Calculated properties

PtSSe (P-3m1), P-3m1 order with 12% unlike pairs / PBE+D3(BJ) / theoretical density: 9.173 g/cm^3 / average nearest-neighbor distance: 2.462 Å / a-axis lattice constant: 3.674 Å / lattice constant c: 18.96 Å
Ti2Pd3AlCl2 (I-4m2, tetragonal) / DFT-LDA / cell volume per atom: 17.4 Å³ per atom
Fe2ZrO4 (Fd-3m) / GGA-PBE / ΔE_f: -1.85 eV/atom
MgDy2Mn2 (P4/mbm, tetragonal) / GGA-PBE / cell volume per atom: 22.3 Å³ per atom
Zn3GeO4 (Cm, monoclinic) / r2SCAN+rVV10 / calculated energy gap: 0.64 eV
LuRe6Sn6 (P6/mmm) / GGA-PBE (remark: doubtful: it includes the strain energy of another functional's geometry) / ΔE_f: 0.29 eV/atom
rock-salt CdS (Fm-3m, cubic) / HSE06@PBE / calculated energy gap: 1.13 eV [measured: CdS (greenockite, P63mc): band gap = 2.4 eV]
TiReSi (P-62m) / r²SCAN / cell volume per atom: 14.3 Å³ per atom
Li3CaMnAs3 (R-3, rhombohedral) / PET-OMat-S (machine-learned potential) (remark: without LO-TO splitting) / ω_max(Γ): 365 1/cm
HfTiS4 (P3m1, trigonal) / r2SCAN+D3(BJ) / directionally averaged hole effective mass (harmonic mean): 0.698 m₀ / VRH shear modulus G: 25.12 GPa / VRH Young's modulus: 62.54 GPa / elastic constant C11: 153.2 GPa / elastic constant C12: 30.68 GPa
HfZrSn2O8 (Pm, monoclinic) / r²SCAN / calculated energy gap: 3.22 eV
CaF2 (Pnma) / r²SCAN (remark: doubtful: it includes the strain energy of another functional's geometry) / ΔE_f: -4.22 eV/atom [measured: CaF2 (fluorite, Fm-3m): formation enthalpy = -1228 kJ/mol (298.15 K)]
ZrTiSi2 (Pmm2, orthorhombic) / MACE-MPA-0 (machine-learned potential) (remark: without LO-TO splitting) / ω_max(Γ): 342 1/cm
Al6N3P2As (P3m1), on the lattice of Ga6N3P2As / TPSS / electronic DOS in a window of about ±0.4 eV centered on the Fermi energy: 0.051 states/eV per atom
1T-PtSe2, (0001) biaxial strain, ε = -1.5% / r²SCAN / electronic DOS in a window of about ±0.2 eV centered on the Fermi energy: 0.188 states/eV per atom / mean Fermi velocity ⟨v_F⟩: 4.449 10⁵ m/s
HfSi5N8 (I-4) / GLLB-SC / electron effective mass: 0.48 m₀
BaHg2SnO5 (P3m1), on the lattice of PbHg2SnO5 / revPBE+D3(BJ) / electronic DOS in a window of about ±0.2 eV centered on the Fermi energy: 0.404 states/eV per atom
CdZnS2 (P-4m2, tetragonal) / SevenNet-0 (machine-learned potential) / cell volume per atom: 23.1 Å³ per atom
CuGaBr4 (P2/m, monoclinic) / PBE+D3(BJ) / ΔE_f: -0.73 eV/atom
KYS2 (R-3m, rhombohedral), keeping the KBiS2 lattice / HSE06@PBE / calculated energy gap: 3.59 eV [measured: KYS2 (R-3m): band gap = 4.01 eV (doped, band edge in photoluminescence excitation)]
PtPd2NiSi4 (Pm, monoclinic), (001) biaxial strain, ε = +2% / GGA-PBEsol / electronic DOS in a window of about ±0.2 eV centered on the Fermi energy: 0.244 states/eV per atom
B4Sb2AsP (P-42m) / PET-MAD-S 1.6 (machine-learned potential) / bulk modulus: 126 GPa
SnS2, free-standing 2D crystal / GGA-PBE / ΔE_f: -0.37 eV/atom
BaSrTi2O6 (P4/mmm, tetragonal), P4/mmm ordering, 67% unlike pairs / rigid-ion Morse (force field) / cell volume per atom: 12.4 Å³ per atom
Pb2MgSe2Te (P-3m1, trigonal) / vdW-DF-C09 / cell volume per atom: 27.9 Å³ per atom
NaLiTe (P4/nmm, tetragonal) / DFT-LDA (remark: without LO-TO splitting) / ω_max(Γ): 385 1/cm
KTi2TaO6 (P4mm, tetragonal), at a pressure of 10 GPa / AM05 (remark: not the ground state) / electronic DOS in a window of about ±0.2 eV centered on the Fermi energy: 0.275 states/eV per atom / spin polarization ratio near the Fermi energy: 74.74 % / maximum site-projected spin moment: 1.173 μ_B
CsRbSn2Cl6 (P4/mmm, tetragonal) / PET-OMAD-S+D3(BJ) (machine-learned potential) / lowest zone-centre optic mode frequency (negative when imaginary): -28.30 1/cm
Ni3Pt (Pm-3m), on the lattice of Ni3Fe / GGA-PBEsol (remark: doubtful) / mean Fermi velocity ⟨v_F⟩: 2.379 10⁵ m/s
MgZnO2 (Cm), -3% uniaxial strain along [100] / GGA-PBEsol / calculated direct gap E_g,dir: 1.865 eV [measured: MgZnO2 (alloy, P63mc): band gap = 4.5 eV (film)]
honeycomb Na2IrO3, uniaxial strain ∥ [100]: +0.75% / GGA-PBE / magnetic moment: 0.17 μ_B/atom
Lu4P2O3 (P-6m2, hexagonal) / GGA-PBEsol / ΔE_f: -2.53 eV/atom